First-principles data

compound & symmetry & system & method & remark & result & experiment \\
\hline
TiGeO4 & Pmmm, orthorhombic & uniaxially strained by +1% along [100] & WC & - & electron band mass 0.43 m_0 & - \\
WMo3Ni2Pt2 & Pmm2, orthorhombic & - & DFT-PBE & doubtful: it includes the strain energy of another functional's geometry & formation energy -0.1 eV per atom & - \\
SiO2 & C2/c, monoclinic & -1.5% biaxial strain parallel to (001) & non-SCC DFTB (tight binding) & - & volume per atom 14 A^3/atom & unstrained SiO2 (C2/c): volume = 17.22 Å³/atom (diffraction) \\
Li4SnSiAs4 & Amm2, orthorhombic & at the lattice parameters of Li4SnSiP4 & DFT-PBEsol & - & mean NN distance 2.437 Å; mean first-shell distance at the As site 2.496 Å & - \\
InGaSe2 & R3m & at 2 GPa & rVV10 & without LO-TO splitting & highest optical phonon frequency at Γ 259 cm⁻¹ & - \\
Sc2In3GaN6 & Cm, monoclinic & - & DFT-PBE & - & electron band mass 0.11 m_0 & - \\
Hf2GeSiO8 & I-4, tetragonal & +2% biaxial (100) strain at constant perpendicular cell length & MACE-MPA-0 (machine-learned potential) & - & total energy per atom referenced to zero strain 12.03 meV per atom; average in-plane stress (σ_xx + σ_yy)/2 (tensile > 0) 8.860 GPa & - \\
HfMo2N3 & P-6m2, hexagonal & -1.5% biaxial strain parallel to (10-10) & PET-OMat-S (machine-learned potential) & - & total energy per atom referenced to zero strain 8.374 meV per atom; average in-plane stress (σ_xx + σ_yy)/2 (tensile > 0) -8.526 GPa & - \\